Computed values

ordered W0.5Mo0.5, (001) surface slab, t_film ≈ 10 Å, surface ∥ parent {211}_cubic, outermost W → Nb by PBEsol → D(E) averaged from about 0.2 eV below to about 0.2 eV above E_F 0.676 states/eV per atom
C15 CaPd2 (space group #227), Cd_Pd, site fraction 1/16 by PBEsol (remark: doubtful: it includes the strain energy of another functional's geometry) → substitution energy 0.16 eV
Al1 N1, 2D sheet by optB88-vdW → conduction band minimum below the vacuum level 2.40 eV
Al4 Li5 (11-20) surface (space group #164), 8.9 Å thick film by PBE → D(E) averaged from about 0.2 eV below to about 0.2 eV above E_F 0.338 states/eV per atom
Mo1 Si4 Ti3 (space group #6) by PBEsol → D(E) averaged from about 0.4 eV below to about 0.4 eV above E_F 0.585 states/eV per atom
Ba3 Si4 (space group #136), neutral Ba_i, 28-atom host supercell by PBEsol → maximum host-atom displacement 1.470 Å
Hf1 Si2 Ta1 (11-20) surface (space group #166), 5.5 Å thick film by PBEsol → workfunction 4.42 eV
LiFeP (space group P4/nmm), (100) surface, 5.5 Å film by SevenNet-0 (machine-learned potential) → specific surface energy 1.24 J m-2
ordered Sb2Se1.5Te1.5 (space group #12), 2D sheet, 2 ML by PBE+D3(BJ) → conduction band minimum below the vacuum level 4.57 eV
21R-SiC (space group R3m) by PBE → calculated width of the largest electronic gap close to E_F 1.854 eV, calculated HOMO-LUMO energy gap ΔE_HL 1.854 eV [experiment: band gap 2.86 eV (21R, exciton energy gap, at 4.2 or 6 K)]
beta-Si3N4 (space group P63/m), neutral Li interstitial, 42-atom cell, N-rich by PBE+D3(BJ) (remark: doubtful: it includes the strain energy of another functional's geometry) → E_form 1.99 eV
Be4 O7 Te1 (space group #216), B_Be, site fraction 1/16 by SevenNet-l3i5+D3(BJ) (machine-learned potential) → substitution energy 0.21 eV
Hf1 O4 Sn1 (0 1 0) surface (space group #30), 4.9 Å thick film by PBE → conduction band minimum below the vacuum level 5.38 eV
Nb1 Pd1 Si1 (space group #62) by PBE → ΔE_f -0.69 eV atom⁻¹
Au2 O3 (0 1 0) surface (space group #43), 12.8 Å thick film by r2SCAN → average nearest-neighbor distance ⟨d_NN⟩ 1.978 Å, film thickness (nucleus to nucleus) 11.66 Å, shortest interatomic distance d_min 1.948 Å
In3Te4 (space group R-3m), sheet, 1 layer by PBE+D3(BJ) → cleavage energy 0.44 J m-2
zinc blende GdO (1 1 0) surface, 5.7 Å thick film by PBE (remark: not the ground state) → specific surface energy 0.51 J m-2
Se8 Sn3 Ti1 (space group #164), Sb_Sn (site 2 of 2), site fraction 1/9 by r2SCAN+rVV10 (remark: doubtful: it includes the strain energy of another functional's geometry) → substitution energy 0.89 eV
Al1 Ga2 In1 O6 (space group #146) by r2SCAN (remark: doubtful: it includes the strain energy of another functional's geometry) → mixing energy relative to GaAlO3 and GaInO3 in the R3c structure 22.45 meV per atom
ordered Mg0.5Zn0.5Se, (11-20) surface slab, t_film ≈ 8 Å, surface ∥ parent {110}_cubic, outermost Se → Te by PW91 → conduction band minimum below the vacuum level 3.53 eV
Hf1 O4 Ta1 (1 0 1) surface (space group #123), 11.5 Å thick film by PW91 → D(E) averaged from about 0.2 eV below to about 0.2 eV above E_F 0.543 states/eV per atom
1T-HfSe2 (space group #164), 2D sheet, 2 ML by r2SCAN → conduction band minimum below the vacuum level 5.03 eV
Pb1 S1 (space group #186) by PET-OMat-S (machine-learned potential) → ΔE_f -0.50 eV atom⁻¹ [experiment: Pb1 S1 (Fm-3m): formation enthalpy -100.4 kJ/mol (298 K)]
Li2GeO3 (space group Cmc21), (100) surface, 9.7 Å film by r2SCAN → average nearest-neighbor distance ⟨d_NN⟩ 1.788 Å, film thickness (nucleus to nucleus) 7.907 Å, shortest interatomic distance d_min 1.708 Å
Zr, (0001) surface slab, thickness ≈ 8 Å, Fe substituted for the outermost Zr by PBE → average nearest-neighbor distance ⟨d_NN⟩ 2.578 Å, thickness between the outermost atoms 4.858 Å, substituent–host NN distance in the slab 2.429 Å
β-BeO (1 0 0) surface, 11.5 Å thick film by PBEsol → IP 6.97 eV
YAlO3 (space group R-3c) by PBE → volume per atom 10.4 Å^3/atom [experiment: YAlO3 (P63/mmc): volume 12.34 Å³/atom (diffraction)]
TaWN2 (space group P-6m2), (11-20) surface, 4.3 Å film by r2SCAN → D(E) averaged from about 0.2 eV below to about 0.2 eV above E_F 0.687 states/eV per atom
Si3CGe2 (space group P3m1), (11-20) surface, 7.3 Å film by PBE → workfunction 4.65 eV
ordered HfSe1.5S0.5, 2D sheet by optB88-vdW (remark: doubtful) → IP 6.01 eV
Li2 N1 O6 P1 (space group #155), Pt_Li, Pt doping level: 7.14% by r2SCANh → calculated HOMO-LUMO energy gap ΔE_HL 0.000 eV, total spin magnetic moment of the cell 1 Bohr magnetons, largest local magnetic moment (spin contribution) 0.865 Bohr magnetons
CuAu-ordered In0.5Ga0.5Sb (space group #115) by PBE+D3(BJ) (remark: doubtful) → arithmetic mean of the Voigt and Reuss shear moduli 21.14 GPa, Young's modulus (Voigt–Reuss–Hill average) 54.84 GPa, C11 74.04 GPa, C12 26.22 GPa, C13 34.11 GPa, C33 67.92 GPa